DFT results

Calculations on a two-dimensional crystal of molybdenum disulfide (MoS2) with GGA-PBEsol yield a valence band maximum below the vacuum level of 5.97 eV.

Calculations on Ni (space group Fm-3m) with DFT-LDA yield a Debye temperature (elastic) of 519.9 K. Experiment gives it a Debye temperature of 375 K (fcc).

With GGA-PBEsol, we obtain for tetragonal MnFeCo2 (space group P4/mmm) a density of electronic states g(E) within roughly 0.2 eV on either side of the Fermi level of 0.525 states/eV per atom, a mean Fermi velocity ⟨v_F⟩ of 3.544 10⁵ m/s, a near-E_F spin polarization of 43.91 % and a maximum site-projected spin moment of 2.862 μ_B.

Calculations on monoclinic ordered Mg0.5Zn0.5Se (space group Cm) with PBE+D3 yield a m_h* (harmonic average over directions) of 0.356 mₑ.

Calculations on orthorhombic Ti3MoAl8 (space group Imm2) (-2% uniaxial strain along [100]) with EAM (force field) yield a mean atomic volume of 17.0 Å³/atom.

Calculations on monoclinic NiAgCu2 (space group P2) with GGA-PBEsol yield a density of electronic states g(E) within roughly 0.2 eV on either side of the Fermi level of 0.521 states/eV per atom.

With GGA-PBEsol, we obtain for trigonal EuCd2As2 (space group P-3m1) a mean atomic volume of 24.0 Å³/atom.

Calculations on orthorhombic ordered Ge0.25Si0.75 (space group Pmn21) (-1.5% biaxial strain in the (010) plane) with GGA-PBEsol yield a softest optical mode frequency at q = 0 (negative if unstable) of 90.95 cm^-1.

With SevenNet-l3i5 (machine-learned potential), we obtain for orthorhombic InAuSe (space group Cmme) (remark: doubtful: it relaxed to a cell whose proportions differ from the given one's by over 8%) a formation enthalpy of -0.05 eV/atom.

Calculations on a two-dimensional crystal of InGaSeTe (+1.2% biaxial strain in its plane) with DFT-LDA (remark: doubtful) yield an electron affinity (EA) of 4.84 eV.

With GGA-PBE, we obtain for monoclinic ordered Zr0.5Ti0.5Se2 (space group P21/m) a mean atomic volume of 22.4 Å³/atom. When Zr0.5Ti0.5Se2 (P2/m) is measured, the volume is 23.13 Å³/atom (diffraction).

With SevenNet-l3i5+D3(BJ) (machine-learned potential), we obtain for monoclinic InGaSSe (space group Pm) (remark: without LO-TO splitting) a highest Γ-point phonon frequency of 302 cm^-1.

Calculations on B32 lithium aluminide with GGA-PBEsol yield an a-axis lattice constant of 6.320 Å, a calculated density of 1.785 g/cm³, a mean nearest-neighbour distance of 2.737 Å, a min. Al–1NN distance of 2.737 Å and a longest Al–neighbour distance in the first coordination sphere of 2.737 Å. Experiment gives LiAl (Fd-3m) a = 6.37 Å (NaTl type, 300 K) and a density of 1.725 g/cm³ (δ, cubic).

Calculations on orthorhombic silicon carbide (SiC) (space group Pmm2) with MS2 (remark: doubtful: it includes the strain energy of another functional's geometry) yield a formation enthalpy of 0.90 eV/atom. In the lab, SiC (phase not stated) shows a formation enthalpy of -65.3 kJ/mol (298 K).

Calculations on Hf3Ge3N8 (space group R-3m) with r²SCAN (remark: doubtful) yield a formation enthalpy of -0.81 eV/atom.

Calculations on tetragonal CuSn2ZnO4 (space group P4/nmm) with rVV10 (remark: doubtful) yield a density of electronic states g(E) within roughly 0.4 eV on either side of the Fermi level of 0.197 states/eV per atom and a near-E_F spin polarization of -5.63 %.

Calculations on tungsten (W) with WC (remark: doubtful) yield a density of electronic states g(E) within roughly 0.2 eV on either side of the Fermi level of 0.471 states/eV per atom.

With r2SCAN+rVV10, we obtain for CuSn2Zn3O6 (space group Pmm2) (at 6 GPa) a density of electronic states g(E) within roughly 0.4 eV on either side of the Fermi level of 0.157 states/eV per atom.

Calculations on Co3Ni2Ag (space group P-3m1) with rSCAN yield a net spin moment of 1.17 μB per atom.

Calculations on orthorhombic ordered Mg0.5Zn0.5Cl2 (space group Cmmm) with GGA-PBE yield a m_h* (harmonic average over directions) of 1.596 mₑ.

With r2SCAN+rVV10, we obtain for HfGeSiO6 (space group P2) (remark: doubtful: it includes the strain energy of another functional's geometry) a formation enthalpy of -2.78 eV/atom.

Calculations on a sheet of ZrNBr (-1% biaxial strain in its plane) with HSE yield a calculated direct band gap of 3.235 eV.

Calculations on trigonal Cd2Hg2S3Se (space group P3m1) (+1% biaxial strain in the (10-10) plane) with PET-OMat-S (machine-learned potential) yield a mean atomic volume of 27.8 Å³/atom.

Calculations on cubic cadmium metavanadate (CdV2O6) (space group Fm-3m) (at 10 GPa) with HSEsol yield a calculated direct band gap of 0.938 eV.